Computed values

hybrid DFT (HSE06) predicts that NaCs₂SbO₄ (space group I4̄, no. 82) (pressure: 2 GPa) has a calculated energy gap of 4.64 eV. AM05 gives CoIrSi₄ (space group R3̄m, no. 166) (remark: doubtful: it includes the strain energy of another functional's geometry) a formation enthalpy of -0.57 eV/atom. optB88-vdW predicts that Ag₂InYBa₂S₂Se₄ (space group C2/m, no. 12) has a conduction-band effective mass of 0.18 m₀. DFT (r2SCAN) gives InB5N3P3 (space group Cm) (on the lattice of GaB5N3P3) a calculated energy gap of 0.00 eV. hybrid DFT (HSE06) gives a sheet of YI3 an E_vac − E_CBM of 3.50 eV. DFT-PBEsol gives tetragonal yttrium orthoniobate (space group I4₁/a, no. 88) (-2% isotropic strain within the (001) plane) a median energy of optical excitations of 7.987 eV, a strain energy of 11.41 meV atom⁻¹ and an average in-plane stress (tensile positive) of -7.447 GPa. DFT (r2SCAN) gives RhIr₃CaSr (space group R3m, no. 160) a density of states within about 0.4 eV of the Fermi energy of 0.897 states/eV per atom. r²SCAN+rVV10 predicts that Al₂PtTi (space group P4/mmm, no. 123) (remark: doubtful: it includes the strain energy of another functional's geometry) has a formation enthalpy of -0.76 eV/atom. DFT (LDA) predicts that Ni₃YSi₂ (space group P6/mmm, no. 191) has a volume per atom of 13.1 A^3/atom. GW (G0W0@r²SCAN) gives TiAl₂BaO₆ (space group P4/mmm, no. 123) a calculated energy gap of 1.17 eV. r²SCAN-L gives PdFeAs (space group P4/nmm, no. 129) a calculated energy gap of 0.00 eV. DFT (LDA) gives PbSnFe (space group Ima2, no. 46) (NM calculation) a density of states within about 0.4 eV of the Fermi energy of 1.316 states/eV per atom. hybrid DFT (HSE06) predicts that TaIrGe (space group P4/nmm) has a calculated energy gap of 0.00 eV. Measurements on TaIrGe (cubic half-Heusler (LiAlSi-type), F-43m) find a band gap of 1.64 eV (ceramic, 300 K, UV-vis diffuse reflectance). rVV10 predicts that V₂Ta₃CN₄ (space group P3m1, no. 156) has a formation enthalpy of -0.92 eV/atom. DFT (r2SCAN) gives Sn₂FeMn₃F₁₂ (space group C2, no. 5) a total magnetic moment per atom of 1.06 μB per atom. r²SCAN+SOC predicts that BiIn₂S (space group P4/mmm, no. 123) has a volume per atom of 26.9 A^3/atom. DFT (r2SCAN) gives Ag₃NiBa₂Si₂ (space group P3m1, no. 156) (pressure: 2 GPa) a volume per atom of 23.1 A^3/atom. MACE-MPA-0 (machine-learned potential) predicts that SrPtPb (space group P213) has a formation enthalpy of -0.60 eV/atom. r²SCAN+D4 gives C20H14N2O8 (space group P-1) (at 8 GPa) a volume per atom of 7.5 A^3/atom. In the lab, C20H14N2O8 (P-1) at ambient pressure shows a volume of 9.84 Å³/atom (296 K, diffraction). mBEEF predicts that AsP (space group C2/m, no. 12) (pressure: 0.5 GPa) (remark: doubtful: it relaxed to a cell whose proportions differ from the given one's by over 8%) has a density of states within about 0.2 eV of the Fermi energy of 0.152 states/eV per atom and a mean magnitude of the group velocity on the Fermi surface of 9.743 10⁵ m/s. WC predicts that Mn5Fe4Pd (space group P4/mmm) has a formation enthalpy of 0.10 eV/atom. DFT (r2SCAN) predicts that Co₄IrTi (space group F4̄3m, no. 216) (-1.2% uniaxial strain parallel to [001]) (remark: doubtful) has a density of states within about 0.2 eV of the Fermi energy of 0.738 states/eV per atom, a spin polarization ratio near the Fermi energy of -29.88 % and a maximum local spin moment of 1.909 μB. DFT (LDA) predicts that U2Ni2In (space group P4/mbm) (+2.4% biaxial strain in the (001) plane, other dimensions held) has a total magnetic moment per atom of 0.43 μB per atom. PET-OMat-S (machine-learned potential) predicts that Ti4CrPt3 (space group P4/mmm) has a G_Hill of 52.55 GPa, a polycrystalline Young's modulus (Hill) of 143.3 GPa, a single-crystal elastic constant C11 of 214.0 GPa, a single-crystal elastic constant C12 of 141.6 GPa, a single-crystal elastic constant C13 of 158.9 GPa and a single-crystal elastic constant C33 of 242.1 GPa.